The (10-1) facet of hafnium zirconium oxide HfZrO4 [P21] was studied in r²SCAN (remark: perhaps lowered by a distortion), where its surface energy equals 1.48 J/m2. Within r²SCAN, intermetallic MnNi [Pnma] is found to have an energy of formation of -0.20 eV/atom. Within r²SCAN, NaPt2Cu3 [P6/mmm] is found to have a net moment of 0.00 μB/atom. Within r²SCAN, Sc8As4S3 [C2/m] is found to have a net moment of 0.00 μB/atom. the tantalum rhenium carbide Ta3Re2C [P4132] was studied in r²SCAN, where its volume equals 14.8 Å³/atom. Within r²SCAN, GaAl2N3 [P61] is found to have a bulk modulus of 206 GPa. Within r²SCAN+rVV10, the barium hafnium antimonide BaHf3Sb4 [Fmmm] is found to have a mean surface energy of the equilibrium shape of 0.65 J/m², a share of the equilibrium shape on its main form of face of 61 %, a flatness of the equilibrium shape of 3.01, an elongation of the equilibrium shape of 1.02, a sphericity of the equilibrium shape of 0.75 and a formation energy of a 5 nm particle of -0.593 eV per atom. Within r²SCAN, Ir3Ga [P63/mmc] is found to have a bulk modulus of 299 GPa. Within r²SCAN+rVV10, SbP2 [P2/m] is found to have a bulk modulus of 26 GPa. CsGaC9Te2 [C2/m] was studied in r²SCAN+rVV10, where its volume equals 18.6 Å³/atom. Within r²SCAN, InPd2Ni2Ac3La2 [P2/m] is found to have a density of 8.66 g/cm³, a cohesive energy of 4.35 eV/atom and a states at Fermi level of 0.767 per eV per atom. The (110) facet of MgGeN2 [I-42d] was studied in r²SCAN, where its surface energy equals 1.94 J/m2. Within HSE06 (on a learned potential's structures, which DFT didn't relax again where its forces were small, with any size correction from that potential's own relaxations, and in HSE06's lattice), the magnesium beryllium tin oxide MgBeSnO4 [Pnma] (ion: Cu, by: interstitial, directions: 1) is found to have a migration barrier for interstitial Cu along the easiest path, by HSE06 of 0.97 eV. Within r²SCAN, the scandium aluminum fluoride ScAlF6 [Fm-3m] is found to have a shear modulus of 57 GPa and a Young's modulus of 147 GPa. Within r²SCAN+rVV10, the strontium hafnium selenide Sr2HfSe4 [Pbca] is found to have a bulk modulus of 52 GPa. Bi2TiWO8 [P2221] was studied in r²SCAN, where its volume equals 13.4 Å³/atom. Within r²SCAN, the (310) facet of magnesium hafnium nitride MgHf4N5 [I4/m] is found to have a work function of 1.94 eV. Within r²SCAN, BP [P63mc] is found to have a net moment of 0.00 μB/atom. The (001) facet of Ta4Ir4Sr7NaO24 [P1] was studied in r²SCAN, where its surface energy equals 1.39 J/m2. The (213) surface of Be2BPN4 [I-4] was studied in PBEsol, where its surface energy equals 3.01 J/m2. Within r²SCAN, Ga2BeSi2O8 [I41/acd] is found to have a shear modulus of 116 GPa and a Young's modulus of 294 GPa. Within r²SCAN, Sn3AuAg3PtLi4 [P3m1] is found to have an energy of formation of -0.39 eV/atom. The (011) facet of cesium tantalum telluride Cs3TaTe4 [Pnma] was studied in r²SCAN+rVV10, where its surface energy equals 0.23 J/m2. Within r²SCAN, the calcium nickel nitride CaNiN [P42/mmc] is found to have a volume of 14.6 Å³/atom. Experimentally, it has a volume of 14.98 Å³/atom (diffraction). La2Sc2O5 [Imma] was studied in r²SCAN, where its volume equals 14.6 Å³/atom. Within r²SCAN, the (310) surface of CaGeWO6 [Pna21] (remark: may be polar) is found to have a surface energy of 1.53 J/m2. Within r²SCAN, the calcium aluminum thorium oxide CaAl2ThO6 [R32] is found to have a volume of 10.4 Å³/atom. TiKON [Pca21] was studied in r²SCAN, where its bulk modulus equals 58 GPa. A substitutional magnesium impurity at the indium site (Mg_In) in indium aluminum sulfide In3AlS6 [I41/amd] was studied in r²SCAN, against HSE06's band edges, where its defect's acceptor level, above the valence-band top equals 0.86 eV and its defect's deepest level, from the nearer band edge equals 0.86 eV. Within r²SCAN, the (10-12) facet of thallium bismuth sulfide TlBiS2 [P63/mmc] is found to have a surface energy of 0.27 J/m2. Al8Mg8La2KCsN16 [I4/m] (treated as non-magnetic) was studied in r²SCAN, where its volume equals 12.7 Å³/atom. the scandium titanium oxide Sc2Ti3O9 [R-3c] was studied in HSE06, where its computed least direct gap equals 2.55 eV and its density equals 3.62 g/cm³.